First-principles data

Crystal	Space group	Case	Functional	Remark	Result	measured
hexagonal Co<sub>3</sub>NiCu<sub>3</sub>Hg	P-6m2, hexagonal	-	DFT (PBE)	-	density of states within about 0.2 eV of the Fermi level 0.878 states/eV per atom; spin polarisation near the Fermi level -57.87 %; largest spin moment on one atom 1.541 μB	-
W5Mo2	Fmmm	+2.4% uniaxial strain along [010]	DFT (PBEsol)	-	density of states within about 0.2 eV of the Fermi level 0.532 states/eV per atom; energy relative to the unstrained cell 9.680 meV/atom; uniaxial stress, positive in tension 8.428 GPa	-
HfMo3N4	P-3m1	-	r2SCAN meta-GGA	-	density of states within about 0.2 eV of the Fermi level 0.346 states/eV per atom	-
orthorhombic ordered Sn<sub>0.5</sub>Ge<sub>0.5</sub>O<sub>2</sub>	Cmmm, orthorhombic	under uniaxial strain of +1% in the [100] direction	DFT (PBE)	-	longest distance from Ge to its first shell of neighbours 1.958 Å; mean transverse strain -0.157 %	-
monoclinic ordered Ba<sub>0.25</sub>Ca<sub>0.75</sub>MnF<sub>4</sub>	Cm, monoclinic	-	PBE+U	-	volume 15.2 Å³/atom	-
hexagonal Pd<sub>7</sub>AuIn<sub>4</sub>	P-6m2, hexagonal	8 GPa	DFT (PBEsol)	-	volume 15.8 Å³/atom	-
rhombohedral La<sub>2</sub>TiScO<sub>6</sub>	R-3, rhombohedral	-	DFT (PBEsol)	doubtful	density of states within about 0.2 eV of the Fermi level 0.257 states/eV per atom; spin polarisation near the Fermi level 94.60 %	-
monoclinic ordered Cd<sub>0.5</sub>Zn<sub>0.5</sub>S<sub>0.5</sub>Se<sub>0.5</sub>	Cm, monoclinic	-	PET-OMat-S (machine-learned potential)	-	formation energy -0.68 eV/atom	-
tetragonal SrTi<sub>3</sub>O<sub>6</sub>	P4/mmm, tetragonal	-	MACE-MPA-0 (machine-learned potential)	-	elastic constant C44 0.60 GPa	-
monoclinic ordered Sr<sub>0.5</sub>Ca<sub>0.5</sub>Al<sub>2</sub>Si<sub>2</sub>	P2/m, monoclinic	-1% equibiaxial strain in (001)	RPBE	-	volume 22.1 Å³/atom	-
cubic Pt	Im-3m, cubic	-	DFT (PBE)	-	density of states within about 0.2 eV of the Fermi level 0.995 states/eV per atom; mean Fermi velocity 6.679 10⁵ m/s; energy relative to the fcc structure 93.49 meV/atom	-
rhombohedral BaTiO<sub>3</sub>	R3m, rhombohedral	-1.5% equibiaxial strain in (0001)	rigid-ion Morse (force field)	doubtful	volume 12.5 Å³/atom	unstrained BaTiO3 (R3m): volume = 12.84 Å³/atom (diffraction)
rhombohedral ordered NiGe<sub>0.25</sub>Si<sub>0.75</sub>	R3, rhombohedral	+0.5% equibiaxial strain in (0001)	DFT (PBE)	-	lattice constant a 6.466 Å; lattice constant c 7.971 Å; density 6.759 g/cm³; mean distance to the nearest neighbour 2.387 Å; shortest distance from Ni to its first shell of neighbours 2.369 Å; longest distance from Ni to its first shell of neighbours 2.890 Å	-
rhombohedral GaAlO<sub>3</sub>	R-3, rhombohedral	-	PET-OMAD-S (machine-learned potential)	-	volume 9.1 Å³/atom	-
orthorhombic FePd<sub>2</sub>Pt	Fmmm, orthorhombic	↑↓↑↓ spin stacking of (010) planes	DFT (PBE)	-	net magnetic moment 0.00 μB/atom	-
tetragonal Tl<sub>2</sub>MnGeTe<sub>4</sub>	I-42m, tetragonal	+2.4% equibiaxial strain in (001)	RPBE	-	net magnetic moment 0.00 μB/atom	-
cubic TiNF	F-43m, cubic	-	HSE06 hybrid DFT	-	calculated band gap 3.03 eV	-
orthorhombic KMnAlF<sub>6</sub>	Imma, orthorhombic	-	PBE+U	-	net magnetic moment 0.00 μB/atom	-
tetragonal Cu<sub>4</sub>VO<sub>4</sub>	I-4, tetragonal	-	PET-OMat-S (machine-learned potential)	without LO-TO splitting	highest zone-center phonon frequency 696 cm-1	-
rhombohedral LiMn<sub>6</sub>P<sub>4</sub>	R-3m, rhombohedral	-	DFT (PBE)	-	volume 11.9 Å³/atom	-
rhombohedral AuPO<sub>2</sub>	R-3m, rhombohedral	-	DFT (PBEsol)	doubtful	density of states within about 0.2 eV of the Fermi level 0.102 states/eV per atom	-
cubic ZnSO<sub>4</sub>	F-43m, cubic	-	PET-OMat-S (machine-learned potential)	-	volume 20.2 Å³/atom	ZnSO4 (Pnma): volume = 11.48 Å³/atom (diffraction)
rhombohedral RbAuC<sub>2</sub>N<sub>2</sub>	R-3, rhombohedral	+1.6% biaxial strain in (0001), no Poisson relaxation	HSE06@PBE	-	calculated band gap 4.36 eV	-
monoclinic Hg<sub>3</sub>S<sub>2</sub>Te	C2, monoclinic	+3.6% equibiaxial strain in (100)	PBE+D3(BJ)	-	longest distance from Hg to its first shell of neighbours 2.437 Å; strain normal to the (100) plane -2.917 %	-
CuAu-ordered In<sub>0.5</sub>Ga<sub>0.5</sub>Sb	-	-	DFT (PBEsol)	doubtful	shear modulus (Hill average) 20.40 GPa; Young's modulus (Hill average) 53.41 GPa; elastic constant C11 70.58 GPa; elastic constant C12 33.67 GPa; elastic constant C13 35.40 GPa; elastic constant C33 69.82 GPa	-
cubic C	Fd-3m, cubic	-1.5% equibiaxial strain in (001)	DFT (PBEsol)	-	lowest optical phonon at the zone centre (negative if imaginary) 1333 cm⁻¹; mean electronic relative permittivity 5.833; long-wavelength refractive index (mean over directions) 2.415	unstrained C (diamond, Fd-3m): electronic permittivity = 5.9, refractive index = 2.42 (visible light)
polar orthorhombic HfO<sub>2</sub>	Pca2<sub>1</sub>, orthorhombic	+3% equibiaxial strain in (001)	DFT (PBEsol)	-	energy relative to the unstrained cell 26.40 meV/atom; mean in-plane stress, positive in tension 12.24 GPa	-
trigonal HfSiC<sub>2</sub>	P3m1, trigonal	-	MACE-MPA-0 (machine-learned potential)	-	elastic constant C44 1.35 GPa	-
trigonal Lu<sub>2</sub>Ge<sub>2</sub>O<sub>5</sub>	P-3m1, trigonal	3 GPa	DFT (PBEsol)	-	volume 13.4 Å³/atom	-
NaAgNb2O6	R3	at 2 GPa	DFT (PBEsol)	-	lattice constant a 5.465 Å; lattice constant c 13.69 Å; density 5.808 g/cm³; mean distance to the nearest neighbour 1.991 Å	-
ThTc2Si2	I4/mmm	+1.6% biaxial strain in the (001) plane	r2SCAN meta-GGA	-	lattice constant a 4.354 Å; lattice constant c 9.491 Å; density 8.933 g/cm³; mean distance to the nearest neighbour 2.587 Å; shortest distance from Si to its first shell of neighbours 2.428 Å; longest distance from Si to its first shell of neighbours 2.594 Å	-
tetragonal FeCoB<sub>2</sub>	I-4m2, tetragonal	-	PET-OMat-S (machine-learned potential)	-	bulk modulus 269 GPa	-